Simulation summary

When IrRhSn₂Ta₂ [#115] is calculated with r2SCAN+rVV10, the enthalpy of formation is -0.6 eV per atom.

When BaBiNa [#189] is calculated with r²SCAN, the enthalpy of formation is -1.0 eV per atom.

We ran r²SCAN on Mg₂PbRh₂Zn₃ [#194] (without spin polarization) and found that its density ρ is 7.60 g/cc, its E_coh per atom is 2.91 eV per atom and its density of states at the Fermi level is 0.431 per eV per atom.

We ran r²SCAN on CuKO₂Pd [#74] and found that its computed VBM–CBM gap is 1.5 eV.

We ran r²SCAN on Ca₂GeIr₂ [#15] and found that its net magnetic moment μ is 0.0 Bohr magnetons per atom.

When vacancy-ordered double perovskite Cl₆Cs₂Pt [#225] is calculated with HSE06, the computed VBM–CBM gap is 3.3 eV. In the lab, it shows an optical gap of 2.16 eV (powder).

When ε-FeHO₂ is calculated with r2SCAN+U, the density ρ is 4.44 g/cc and the E_compound − E_competing phases is 9 meV atom⁻¹. Measurements on FeHO2 (goethite, Pnma) find a density of 4.37 g/cm³ (mineral specific gravity).

We ran r2SCAN+rVV10 on CdO₆Pt₃ [#65] and found that its net magnetic moment μ is 0.0 Bohr magnetons per atom.

We ran r²SCAN on EuGe₂Mn₂ [#139] and found that its density ρ is 6.99 g/cc, its E_compound − E_competing phases is -134 meV atom⁻¹ and its E_coh per atom is 3.85 eV per atom.

We ran PBEsol on Sr2Rh3 [Cmce] and found that its density ρ is 7.36 g/cc and its density of states at the Fermi level is 0.83 per eV per atom.

We ran PBEsol on CaNi₂Si [#51] and found that its density ρ is 4.57 g/cc and its density of states at the Fermi level is 0.89 per eV per atom.

We ran r2SCAN+D4 on BrH₂LuO₂ [#11] and found that its enthalpy of formation is -2.2 eV per atom.